trigonal Zr2Hf3S6Se4 [P3m1, trigonal], under 1 GPa pressure
functional: r2SCAN+D3(BJ)
volume per atom: 23 A^3/atom

rhombohedral Sn3TeSe8 [R-3m, rhombohedral]
functional: HSE06+D3(BJ)
elastic stiffness constant C44: 12.87 GPa
isotropic Poisson ratio (VRH): 0.262

BeZn3Te4 [P-43m], +1.5% biaxial strain in the (001) plane
functional: BLYP+D3(BJ)-ATM
volume per atom: 27 A^3/atom

Zr2Ir3Cd2 [R-3m]
functional: r²SCAN
density of states N(E) averaged over approximately E_F ± 0.2 eV: 0.473 states/eV per atom

rhombohedral BiNa2CsBr6 [R3, rhombohedral], (0001) in-plane biaxial strain of +2.4%
functional: r²SCAN
unit-cell parameter a: 7.850 angstrom
unit cell dimension c: 20.46 angstrom
crystallographic density D_x: 3.958 g/cm^3
average nearest-neighbor distance: 2.975 angstrom
shortest Na–X distance (X in the first shell): 2.964 angstrom
longest Na–neighbour distance in the first coordination sphere: 3.090 angstrom

tetragonal SnZn2GeN4 [I-4, tetragonal]
functional: LDA
volume per atom: 12 A^3/atom

MoSi2-type PdTi2 [I4/mmm, tetragonal]
functional: rMS-RPBEl
theoretical bandgap: 0.0 eV

BaAgS2 [P4/mmm]
functional: PBEsol
density of states N(E) averaged over approximately E_F ± 0.4 eV: 0.375 states/eV per atom
frequency of the highest optical mode at Γ in the computed cell: 308.5 cm^-1

tetragonal SnGa4Sb2Se [I-42m, tetragonal]
functional: HSE06
theoretical bandgap: 0.6 eV

chalcopyrite CuGaS2 [I-42d]
functional: PBEsol
theoretical bandgap: 0.8 eV
observed: band gap 2.38 eV (chalcopyrite, 298 K)

trigonal Cu2LaP2 [P-3m1, trigonal]
functional: PBEsol
room-temperature resistivity: 21 μΩ cm

triclinic Hg2ZnMgO4 [P-1, triclinic]
functional: SevenNet-0 (machine-learned potential)
volume per atom: 14 A^3/atom

hexagonal ZrHfCSb [P-6m2, hexagonal]
functional: HSE06
volume per atom: 18 A^3/atom

MgNi2P2 [Fmmm]
functional: PBEsol+DMFT
highest long-lived on-site d-electron moment in the paramagnetic (PM) phase: 0.044 Bohr magnetons
largest instantaneous d-shell magnetic moment: 0.952 Bohr magnetons
mass enhancement m*/m: 1.166

tetragonal ZrTe [P4/nmm, tetragonal], (001) in-plane biaxial strain of -1.2%
functional: r2SCAN+D3(BJ)
strain energy: 4.773 meV per atom
mean in-plane stress σ_∥ (positive = tensile): -2.599 GPa

orthorhombic K4SiGeAs4 [I222, orthorhombic]
functional: MACE-MPA-0+D3(BJ) (machine-learned potential)
bulk modulus B_0: 31 GPa

InAl3AsP3 [R3m]
functional: HSE06
remark: doubtful: it includes the strain energy of another functional's geometry
formation energy: -0.6 eV per atom

CaBiAsO6 [P312]
functional: BEEF-vdW
elastic stiffness constant C13: 41.95 GPa
elastic stiffness constant C33: 107.1 GPa
elastic stiffness constant C44: 36.49 GPa
isotropic Poisson ratio (VRH): 0.283
speed of sound (longitudinal, polycrystalline): 5.205 km/s
isotropic aggregate V_S: 2.861 km/s

D019 Mn3Ge, (0001) in-plane biaxial strain of +2.4%
functional: HSE06
remark: without LO-TO splitting
highest-frequency Γ mode without LO–TO splitting: 238 cm^-1

TaNbTi [Imma]
functional: r²SCAN
remark: without LO-TO splitting
highest-frequency Γ mode without LO–TO splitting: 360 cm^-1

tetragonal Pd2Au3 [I4/mmm, tetragonal]
functional: PBEsol
remark: doubtful
density of states N(E) averaged over approximately E_F ± 0.2 eV: 0.469 states/eV per atom

cubic GaAlIr2 [Fm-3m, cubic]
functional: r²SCAN
EPC constant λ: 0.168
electronic mean free path ℓ at 300 K: 43.07 nm

full-Heusler TaFe2Al [Fm-3m], at 16 GPa
functional: LC-ωPBE
theoretical bandgap: 6.4 eV

tetragonal Al2CuAgS4 [I-42m, tetragonal]
functional: r2SCAN+rVV10
m_e*: 0.25 mₑ

zinc-blende InP [F-43m, cubic], (110) in-plane biaxial strain of -2.25%
functional: HSE06
theoretical lowest direct bandgap: 1.429 eV
observed: unstrained InP (F-43m): band gap 1.35 eV (300 K)

beta-WB [Cmcm, orthorhombic]
functional: r²SCAN
bulk modulus B_0: 360 GPa
observed: WB (I41/amd): bulk modulus 381 GPa (powder, radial X-ray diffraction in a diamond anvil cell to 36 GPa)

hexagonal Ga2Rb2SiGe [P-6m2, hexagonal], (0001) in-plane biaxial strain of +1%
functional: r²SCAN
lowest Γ-point phonon frequency excluding acoustic modes (imaginary reported as negative): 44.30 cm^-1

tetragonal Ga4GeAs2Se [I-42m, tetragonal]
functional: HSE06
formation energy: -0.4 eV per atom

Ta2Mo2C3 [R3m]
functional: r²SCAN
room-temperature resistivity: 51 μΩ cm

trigonal SnPbZnSe3 [P3m1, trigonal]
functional: PET-MAD-S 1.6 (machine-learned potential)
remark: doubtful: it relaxed to a cell whose proportions differ from the given one's by over 8%; without LO-TO splitting
highest-frequency Γ mode without LO–TO splitting: 203 cm^-1

tetragonal BeCaSi2N4 [I-4, tetragonal]
functional: HLE17
m_e*: 0.97 mₑ

Hf2S2SeTe [P3m1]
functional: rVV10
density of states N(E) averaged over approximately E_F ± 0.2 eV: 0.255 states/eV per atom
polycrystalline shear modulus in the Voigt-Reuss-Hill approximation: 21.27 GPa
E_Hill: 52.79 GPa
elastic stiffness constant C11: 101.3 GPa
elastic stiffness constant C12: 18.85 GPa
elastic stiffness constant C13: 12.34 GPa